Simulation summary

We ran PET-OMAD-S (machine-learned potential) on Ag<sub>7</sub>Ge [#225] (on the lattice of Pd7Ge) and found that its speed of sound (longitudinal, polycrystalline) is 4.984 km/s, its transverse wave speed c<sub>T</sub> in a polycrystalline solid is 2.143 km/s and its Debye temperature from elastic constants is 295.7 K. We ran r2SCAN+rVV10 on Ti<sub>4</sub>MoGa [#124] (remark: doubtful: it includes the strain energy of another functional's geometry) and found that its formation energy per atom is -0.1 eV/atom. We ran SevenNet-l3i5 (machine-learned potential) on NbN [I41md] and found that its VRH shear modulus G is 141.4 GPa, its isotropic Young's modulus in the Voigt–Reuss–Hill (VRH) scheme is 360.4 GPa, its C<sub>11</sub> is 553.0 GPa, its C<sub>12</sub> is 195.9 GPa, its C<sub>13</sub> is 133.8 GPa and its C<sub>33</sub> is 401.9 GPa. Experiment gives NbN (phase not stated) a shear modulus of 156 GPa (isotropic average). Experiment gives NbN (ε, hexagonal, P63/mmc) a Young's modulus of 480 GPa. When IrNiCu<sub>2</sub> [#12] is calculated with DFT-PBEsol, the formation energy per atom is 0.1 eV/atom. We ran DFT-HSE06 on Ag<sub>2</sub>CuIn<sub>2</sub> [#139] and found that its average DOS within approximately ±0.2 eV of the Fermi level is 0.278 states/eV per atom. When YbAsO4 [I41/amd] (-1.5% uniaxial strain along [001]) is calculated with DFT-PBEsol, the CBM effective mass is 0.42 m0. When Pt7Ni5 [Pmm2] (+2% biaxial strain in the (010) plane, other dimensions held) is calculated with DFT-HSE06, the calculated band gap is 0.0 eV. When LaBiAl<sub>2</sub>O<sub>6</sub> [#44] is calculated with MACE-MPA-0 (machine-learned potential), the maximum phonon frequency at Γ (simulation cell) is 721.6 cm⁻¹. We ran mBEEF on BaSrIrO<sub>4</sub> [#63] (remark: doubtful: the cells may be in different spin or electronic states, so their differences needn't come from the stated change) and found that its average DOS within approximately ±0.4 eV of the Fermi level is 0.455 states/eV per atom. We ran DFT-HSE06 on WZn7 [Fm-3m] and found that its calculated band gap is 0.0 eV. We ran DFT-r2SCAN on MgSiCo<sub>2</sub> [#225] and found that its formation energy per atom is -0.2 eV/atom. When Al<sub>6</sub>PAs<sub>2</sub>Sb<sub>3</sub> [#1] (on the lattice of Ga6PAs2Sb3) is calculated with DFT-r2SCAN, the average nearest-neighbour interatomic distance is 2.480 Å and the ⟨d⟩ from the Al site to its 4 NNs is 2.545 Å. When Li<sub>2</sub>BaSiO<sub>4</sub> [#121] (-1% biaxial strain in the (100) plane) is calculated with evGW@r2SCAN, the threshold energy for strong absorption (10 per micrometer) is 8.986 eV, the reflectance at 589 nm is 5.990 %, the index of refraction n for 589 nm light is 1.648, the extinction coefficient at 589 nm is 0.000, the index of refraction n for 193 nm light is 1.786 and the extinction coefficient at 193 nm is 0.000. We ran DFT-PBEsol on Zn5Te2SSe2 [P1] (P1 order with 39% unlike pairs) and found that its formation energy per atom is -0.6 eV/atom. We ran rev-vdW-DF2 on Cu<sub>2</sub>WCl<sub>6</sub> [#146] and found that its formation energy per atom is -0.7 eV/atom. We ran DFT-PBEsol on chalcopyrite AgGaS<sub>2</sub> [#122] (+1.6% biaxial strain in the (110) plane) (remark: doubtful: two programs disagree under PBEsol) and found that its strain energy is 3.590 meV atom⁻¹. We ran DFT-PBEsol on CaZrO3 [P4/mbm] and found that its index of refraction n for 193 nm light is 2.433, its extinction coefficient at 193 nm is 1.599, its zero-frequency electronic refractive index (directional average) is 2.171 and its birefringence n<sub>∥</sub> − n<sub>⊥</sub> relative to the optic axis is 0.023. Experiment gives CaZrO3 (orthorhombic perovskite, Pnma) a refractive index of 2.06 (at 589 nm, greatest principal value). We ran TM on CrMoRu6 [P-6m2] (+3% uniaxial strain along [11-20], other dimensions held) and found that its calculated band gap is 0.0 eV. We ran DFT-PBEsol on Cu4O3 [I41/amd] (+1.5% uniaxial strain along [100]) (remark: doubtful) and found that its volume per atom is 12 A^3/atom. When unstrained Cu4O3 (I41/amd) is measured, the volume is 12.09 Å³/atom (diffraction). We ran DFT-HSE06 on CaCu2O3 [Pmmn] (-0.5% biaxial strain in the (001) plane) and found that its volume per atom is 12 A^3/atom. We ran DFT-HSE06 on ScInPbCl<sub>6</sub> [#149] (+0.5% uniaxial strain along [0001]) and found that its calculated band gap is 4.3 eV. When W<sub>2</sub>CoCuAl<sub>4</sub> [#166] is calculated with DFT-HSE06 (remark: doubtful: it includes the strain energy of another functional's geometry), the formation energy per atom is 0.2 eV/atom. When Mg<sub>4</sub>IrCu<sub>3</sub> [#123] is calculated with SevenNet-0 (machine-learned potential), the formation energy per atom is -0.2 eV/atom. When HfTi<sub>2</sub>Cr<sub>2</sub>N<sub>5</sub> [#160] (-1.2% biaxial strain in the (10-10) plane) is calculated with DFT-PBEsol, the calculated band gap is 0.0 eV. When LuGa<sub>2</sub>Al<sub>4</sub>P<sub>7</sub> [#44] (at 2 GPa) is calculated with DFT-HSE06, the calculated band gap is 1.7 eV. When Hf10Al6N [P-31m] is calculated with MS-B86bl (remark: doubtful: it includes the strain energy of another functional's geometry), the formation energy per atom is -0.5 eV/atom. When Hf<sub>2</sub>InC MAX phase [#194] is calculated with SCAN, the average DOS within approximately ±0.2 eV of the Fermi level is 0.234 states/eV per atom. We ran DFT-r2SCAN on ScMn<sub>2</sub>Al<sub>5</sub> [#139] (+1.6% biaxial strain in the (001) plane) and found that its average DOS within approximately ±0.4 eV of the Fermi level is 0.393 states/eV per atom, its maximum local spin moment is 3.235 Bohr magnetons, its strain energy is 4.140 meV atom⁻¹ and its mean biaxial stress (tension positive) is 2.683 GPa. When SbGa<sub>2</sub>NAs<sub>2</sub> [#44] is calculated with LAK (remark: doubtful: it includes the strain energy of another functional's geometry), the formation energy per atom is 0.1 eV/atom. We ran DFT-HSE06 on Pb<sub>2</sub>Hf<sub>2</sub>ZrO<sub>8</sub> [#12] (at 20 GPa) and found that its calculated minimum direct band gap is 4.216 eV and its optical transition energy (median) is 8.862 eV. We ran DFT-r2SCAN on CuAuBi2Te6 [Cm] (+1.6% uniaxial strain along [001]) and found that its strain energy is 1.309 meV atom⁻¹ and its uniaxial stress (tension positive) is 0.759 GPa. We ran r2SCAN+rVV10+SOC on SrPdSb<sub>3</sub> [#107] and found that its formation energy per atom is -0.6 eV/atom.